dimercury diiodide in R-3m | HSE06+D3 | theoretical bandgap energy 2.6 eV [experiment: HgI (I4/mmm): band gap 2.37 eV (at 300 K, by optical absorption, on a single crystal)]